Simulation summary

With PET-OMAD-S (machine-learned potential), we obtain for SrPd2Au (R-3m) a volume of 22.2 Å³/atom. With HSE06, we obtain for rhombohedral MgCdZnS₃ (R3m, rhombohedral) (uniaxial strain ε = +2% along [112̄0]) a calculated minimum direct band gap of 2.828 eV. Calculations on tetragonal Cu₂AlBS₄ (I4̄, tetragonal) ((001) plane strained biaxially by +0.8%) with HSE06 yield a perpendicular strain ε_⊥ along the (001) normal of -0.880 %. With PBEsol, we obtain for NbRh2Zn (I4/mmm) a bulk resistivity × MFP, directional mean of 12.47 10⁻¹⁶ Ω m², a ρλ perpendicular to the c-axis of 29.96 10⁻¹⁶ Ω m², a c-axis resistivity–mean free path product of 5.753 10⁻¹⁶ Ω m², a ν_VRH of 0.341, a longitudinal sound velocity v_l (polycrystalline) of 5.689 km/s and a polycrystalline shear wave velocity of 2.796 km/s. With PBEsol, we obtain for HfRu2Cd (P4/mmm) a bulk elastic modulus of 196 GPa. Calculations on monoclinic Zn₅HgO₆ (C2/m, monoclinic) with r²SCAN+D3(BJ)-ATM yield a ΔH_f of -1.28 eV/atom. Calculations on hexagonal magnesium boron nitride (Mg₃BN₃) (P6₃/m, hexagonal) with AM05 yield a volume of 10.1 Å³/atom. Measurements on Mg3BN3 (P63/mmc) find a volume of 12.46 Å³/atom (diffraction). Calculations on CdY2Ag (P4/mmm) (-2.4% biaxial strain in the (001) plane) with rSCAN yield a calculated electronic band gap of 0.00 eV. Calculations on monoclinic Cd₄Mg₂Se₃STe₂ (C2, monoclinic) with PBE0-1/3 yield a calculated electronic band gap of 2.89 eV. With PBEsol, we obtain for In3GaTeS3 (Pm) a volume of 24.4 Å³/atom. Calculations on tetragonal AgHg₂GaTe₄ (I4̄2m, tetragonal) ((001) plane strained biaxially by -1.2%) with r2SCAN yield a cell parameter a of 6.386 Å, a cell length c of 12.86 Å, a density of 6.897 g/cm³, a mean nearest-neighbour (NN) spacing of 2.708 Å, a shortest Te–neighbor distance in the first coordination shell of 2.642 Å and a longest Te–neighbour distance in the first coordination sphere of 2.834 Å. Calculations on rhombohedral In₅N₃P₂ (R3̄m, rhombohedral) with PET-OMat-S (machine-learned potential) yield a bulk elastic modulus of 108 GPa. Calculations on tetragonal MgAuZn₂ (I4/mmm, tetragonal) with PBEsol yield an average DOS within approximately ±0.2 eV of the Fermi level of 0.207 states/eV per atom, a mean Fermi velocity ⟨v_F⟩ of 10.55 10⁵ m/s, a G_Hill of 35.35 GPa, a Hill Young's modulus E_H of 94.50 GPa, an elastic tensor component C11 of 138.6 GPa and an elastic tensor component C12 of 77.33 GPa. Calculations on tetragonal ZrSc₇Bi₄ (I4̄2m, tetragonal) with PBEsol yield a bulk elastic modulus of 74 GPa. Calculations on orthorhombic Ti₃W₅ (Cmmm, orthorhombic) with HISS yield a volume of 15.7 Å³/atom. With rVV10, we obtain for Hf2TiS2Se4 (P3m1) a lowest ω_opt(Γ) (< 0 if imaginary) of 19.34 1/cm. With PBEsol, we obtain for monoclinic Mg₄TaNbN₆ (Cm, monoclinic) ((100) plane strained biaxially by +2.4%) an energy difference ΔE with respect to the unstrained lattice of 7.367 meV per atom and an avg. in-plane stress (+ = tension) of 3.793 GPa. With WC, we obtain for Mn2CoSn (F-43m) (+1.2% uniaxial strain along [111]) a calculated electronic band gap of 0.00 eV. Calculations on triclinic Sr₂Si₃GeO₁₀ (P1̄, triclinic) with PBEsol+D3 (remark: doubtful) yield a direction-averaged hole mass m_h (harmonic mean) of 2.453 mₑ. With r2SCAN, we obtain for B2 CoFe (Pm-3m) (-1.2% biaxial strain in the (110) plane) (remark: without LO-TO splitting) a maximum zone-center phonon frequency (no LO-TO splitting) of 296 1/cm. Calculations on monoclinic Ta₅Ti₃C₄ (Cm, monoclinic) with GAM yield a ΔH_f of -0.26 eV/atom. With PET-OMat-S (machine-learned potential), we obtain for orthorhombic TiRu₅ (Cmmm, orthorhombic) a lowest ω_opt(Γ) (< 0 if imaginary) of 93.45 1/cm. Calculations on cubic copper(I) tetracyanoborate (CuBC₄N₄) (P4̄3m, cubic) (uniaxial strain ε = -1.5% along [001]) with PBEsol+DMFT yield a largest long-lived d-shell local moment in the paramagnetic state of 0.002 μB and a largest instantaneous d-electron local moment of 0.349 μB. Calculations on orthorhombic V₂Fe (Cmcm, orthorhombic) (lattice parameters set to Ti₂Fe values) with PBEsol (remark: without LO-TO splitting) yield a maximum zone-center phonon frequency (no LO-TO splitting) of 260 1/cm.